{"compound": "wurtzite InP", "space_group": "P63mc", "system": "+2.4% uniaxial strain along [0001]", "lab value": "unstrained InP (F-43m): volume 25.27 Å³/atom (diffraction)", "method": "GFN1-xTB (tight binding)", "cell volume per atom [Å³ per atom]": 27.0}
{"compound": "face-centered cubic Co", "lab value": "C12 160 GPa (298 K), C44 92 GPa (298 K); Co (cubic close-packed (fcc), nanocrystalline, Fm-3m): ordered moment 1.8 μB (film, 21.6 nm, for Co, 300 K, SQUID magnetometry)", "method": "vdW-DF", "elastic stiffness constant C12 [GPa]": 150.9, "elastic stiffness constant C44 [GPa]": 120.5, "highest spin moment of any atom [Bohr magnetons]": 1.666}
{"compound": "HfPd6Ge3Si3", "space_group": "P-6m2", "method": "r2SCAN meta-GGA", "remark": "doubtful: it includes the strain energy of another functional's geometry", "heat of formation [eV per atom]": -0.30}
{"compound": "K3NaCu4Mo4N8", "space_group": "I-4m2", "system": "at 3 GPa", "method": "PET-OMAD-S (machine-learned potential)", "cell volume per atom [Å³ per atom]": 15.2}
{"compound": "VTaO4", "space_group": "Cmmm", "method": "vdW-DF2", "DOS at the Fermi level [states/eV per atom]": 0.519, "DOS spin polarization near E_F [%]": 99.99, "highest spin moment of any atom [Bohr magnetons]": 1.829}
{"compound": "ZnMg", "space_group": "P63/mmc", "method": "DFT (PBEsol)", "cell volume per atom [Å³ per atom]": 17.5}
{"compound": "Zr2Hf3N5", "space_group": "R-3m", "method": "DFT-LDA", "heat of formation [eV per atom]": -2.20}
{"compound": "GeSi2", "space_group": "Imm2", "system": "+1.6% biaxial strain in the (001) plane", "method": "Tersoff (force field)", "lowest q = 0 optical phonon frequency ν_opt (minus sign if imaginary) [1/cm]": 150.8}
{"compound": "ZrTiWSi6", "space_group": "P2", "system": "-1.5% biaxial strain in the (001) plane", "method": "LAK", "electronic density of states near the Fermi level (within about 0.2 eV) [states/eV per atom]": 0.220}
{"compound": "CdTiH3F3", "space_group": "Pmmm", "system": "+1.2% uniaxial strain along [010]", "method": "revPBE", "calculated band gap [eV]": 0.00}
{"compound": "KSb2", "space_group": "Fd-3m", "system": "on the lattice of KBi2", "method": "r2SCAN meta-GGA", "average nearest-neighbor distance [Å]": 3.568, "mean distance d_avg of the 6 nearest atoms from the Sb site [Å]": 3.374}
{"compound": "ScInGa2O6", "space_group": "Cm", "method": "DFT (PBE)", "conduction-band effective mass [mₑ]": 0.26}